Calculated properties

Q: What does HSE06 give for monoclinic CaAg2Cl4 (space group C2/m) (in the unit cell of Ag2CaBr4)?
A: The theoretical E_g (direct) is 3.782 eV.

Q: What does LMBJ give for tetragonal MoLi2Te4 (space group I-42m)?
A: The theoretical E_g (direct) is 0.681 eV.

Task: estimate the HSE06 result for tetragonal Sb2O3 (space group P-42_1c).
Answer: theoretical E_g (direct) 3.337 eV and hole eff. mass (directional harmonic avg.) 2.003 m_e
In the lab, Sb2O3 (orthorhombic, Pccn) shows an optical gap of 3.3 eV.

Task: estimate the HSEsol result for tetragonal ZrAl2SrO6 (space group P4/mmm).
Answer: theoretical E_g (direct) 3.745 eV

Q: What does sX-LDA give for rhombohedral InNa5F8 (space group R-3m) (initialized in the R-3m phase)?
A: The theoretical E_g (direct) is 6.740 eV and the median photon energy of the optical transitions is 16.00 eV.

Q: What does HSE06+D3(BJ) give for orthorhombic La2SeO5 (space group Aem2)?
A: The theoretical E_g (direct) is 5.037 eV.

Task: estimate the GW (G0W0@PBEsol) result for monoclinic C5H12N2S (space group P2_1/c) (P = 2 GPa).
Answer: theoretical E_g (direct) 6.304 eV

Task: estimate the HSE12s result for Ba4CuAuAs2 (space group P4/mmm).
Answer: theoretical E_g (direct) 0.998 eV

Task: estimate the DSH result for cubic Na3TeF (space group Pm-3m).
Answer: theoretical E_g (direct) 4.212 eV

Task: estimate the B3LYP result for Ruddlesden–Popper Nb2SrLi2O7 (space group I4/mmm).
Answer: theoretical E_g (direct) 3.793 eV

Task: estimate the r2SCAN+rVV10 result for cubic CdPtVLi (space group F-43m).
Answer: theoretical E_g (direct) 0.580 eV

Q: What does sX-LDA give for triclinic C22H10Cl4N2 (space group P-1) (P = 6 GPa)?
A: The theoretical E_g (direct) is 1.590 eV.

Task: estimate the evGW0@r2SCAN result for orthorhombic PtLa4O8 (space group Cmmm) (in the unit cell of La4NiO8).
Answer: theoretical E_g (direct) 3.516 eV

Task: estimate the r²SCAN result for orthorhombic-I ZrO2 (space group Pbca).
Answer: theoretical E_g (direct) 4.392 eV
Experiment gives ZrO2 (monoclinic, P21/c) a smallest direct gap of 5.3 eV (electron energy loss spectroscopy).

Q: What does HSE06+D3 give for alpha-CF4 (P = 8 GPa)?
A: The theoretical E_g (direct) is 13.06 eV.

Q: What does LDA give for trigonal Pb2SrTe3 (space group P-3m1)?
A: The theoretical E_g (direct) is 1.050 eV.